First-principles data

When a two-dimensional structure of TeAsCl (P6$_3$mc, no. 186) (N = 2 layers) is calculated with r2SCAN+rVV10, the hole eff. mass (directional harmonic avg.) is 0.829 mₑ.
We ran PET-OMat-S (machine-learned potential) on neutral Al$_\text{Cu}$ (next to 3 Al, 1 Co, 3 Cu and 4 Hf) in Hf$_2$CoCu$_3$Al$_2$ (P3m1, no. 156) (32 atoms per supercell, pure elements as reference) and found that its formation energy E$_f$ is 0.02 eV.
We ran MS-PBEl on neutral H$_\text{i}$ in Hf$_2$Ir$_5$Pt (Pbam, no. 55) (32 atoms per supercell, pure elements as reference) (remark: doubtful: it includes the strain energy of another functional's geometry) and found that its formation energy E$_f$ is 0.28 eV.
When a TiVMoPt(110) slab (F$\bar{4}$3m, no. 216) (8.7 Å thin film) is calculated with r2SCAN, the N(E) within ~0.2 eV of E$_F$ is 0.869 states/eV per atom.
When a neutral F vacancy (site 1 of 6) in NaCuZr2F11 (P-1) (30-atom cell) is calculated with r2SCAN, the mean radial shift ⟨Δr⟩ of the defect's first neighbours (negative if inward) is 0.002 Å and the maximum atomic displacement in the host lattice is 1.995 Å.
We ran LDA on Ag$_\text{Fe}$ in full-Heusler Co$_2$FeAl (on 1 of 8 sublattice sites) (remark: doubtful: it includes the strain energy of another functional's geometry) and found that its substitutional energy is 1.83 eV.
When F$_\text{S}$ (next to 4 Zn) in ordered Cd$_{0.2}$Zn$_{0.8}$S$_{0.4}$Se$_{0.6}$ (Imm2, no. 44) (on 1 of 6 sublattice sites) is calculated with HSE06, the substitutional energy is 0.18 eV.
When a Sc$_2$BiSe(10$\bar{1}$0) slab (R$\bar{3}$m, no. 166) (4.6 Å thin film) is calculated with r2SCAN (remark: doubtful), the work function is 4.22 eV.
When a neutral As vacancy in SrAs (Immm) (32-atom cell, Sr-rich) is calculated with mBEEF, the formation energy E$_f$ is -0.27 eV.
We ran rSCAN on CuAl2-type diiron boride and found that its N(E) within ~0.4 eV of E$_F$ is 0.477 states/eV per atom, its spin polarisation in the vicinity of the Fermi level is -44.72 % and its largest local magnetic moment (spin contribution) is 2.428 μ_B. In the lab, it shows an ordered moment of 1.9 μB (tetragonal CuAl2-type, for Fe).
We ran r2SCAN on NbCuAl$_2$ (P4/mmm, no. 123) and found that its N(E) within ~0.4 eV of E$_F$ is 0.268 states/eV per atom.
We ran PBEsol on HfCo6Ga5 (Cmmm) and found that its speed of sound (longitudinal, polycrystalline) is 5.175 km s⁻¹, its polycrystalline shear wave velocity is 2.406 km s⁻¹ and its Θ$_D$ (elastic) is 351.9 K.